First-principles data

Formula, Space group, Theory, Remark, Theoretical band gap [eV], measured
monoclinic Pt2Y6C, C2/m, HSE, -, 0.00, -
trigonal SrLi2SiO4, P3_121, TASK, -, 7.21, -
scheelite-type ReAgO4, -, DD-RSH-CAM with spin-orbit coupling, -, 4.67, -
Sr3MoN4, C2/c, HSE, -, 3.01, -
monoclinic BaAsF, P2_1/m, HSE, -, 0.44, -
triclinic Sr2Na2Si5O13, P-1, r²SCAN, -, 4.95, -
orthorhombic W2Ti3O12, Pbcn, HSE, -, 3.76, -
BiIn3S6, Pnma, HSE, -, 1.54, -
orthorhombic PrCa2Si4, Immm, r²SCAN, 4f levels left out, 0.00, -
tetragonal In2GeTe, I-42d, r2SCANh, -, 0.60, -
Na2CuGaO4, P2/m, r2SCAN+U, -, 1.35, -
monoclinic Tl2TeI6, P2_1/c, r2SCAN+rVV10, -, 1.67, optical gap = 1.47 eV (optical)
Na6MgBr8, Fm-3m, r²SCAN, -, 5.05, -
rhombohedral AlZnAsSe, R3m, r2SCANh, -, 2.55, -
D019 InTi3, P6_3/mmc, r2SCAN+rVV10, -, 0.00, -
orthorhombic CuNa2As, Cmcm, HSE, -, 1.29, -